With PBEsol, we obtain for hexagonal hafnium molybdenum nitride (HfMoN₂) (P6̄m2, No. 187) (under biaxial strain of +1.5% in the (112̄0) plane) a volume of 10.8 Å³/atom.

Calculations on PbSrTi2O6 (P4mm) with MACE-MPA-0 (machine-learned potential) yield a volume of 12.6 Å³/atom.

Calculations on Mn4Co4PbSi3 (Pm) with PBE yield a volume of 13.2 Å³/atom.

With PET-OMat-S (machine-learned potential), we obtain for monoclinic ZrSi₅C₃Ge₃ (Pm, No. 6) (remark: without LO-TO splitting) a highest-frequency Γ mode without LO–TO splitting of 812 1/cm.

Calculations on delta′-NbN (P6₃/mmc, No. 194) with PET-OMat-S (machine-learned potential) yield a volume of 11.1 Å³/atom. As measured, it has a volume of 10.55 Å³/atom (diffraction).

With SevenNet-0 (machine-learned potential), we obtain for monoclinic intermetallic Co₃Ni₄Fe (P2/m, No. 10) an incompressibility of 171 GPa.

Calculations on NaLaHf2O6 (P4/mmm) (at 12 GPa) with PBE0 yield a theoretical minimum direct band gap of 6.123 eV.

With PBEsol, we obtain for monoclinic ordered Ga₀.₅Al₀.₅Sb (Cm, No. 8) an E_form of -0.12 eV atom⁻¹.